wurtzite GaP ((0001) plane strained biaxially by +3%, remaining dimensions unchanged) was studied in HSE06@PBE, where its computed bandgap equals 1.6 eV. As measured, GaP (P63mc) has a band gap of 2.19 eV (nanostructure, film, 10 K, photoluminescence excitation).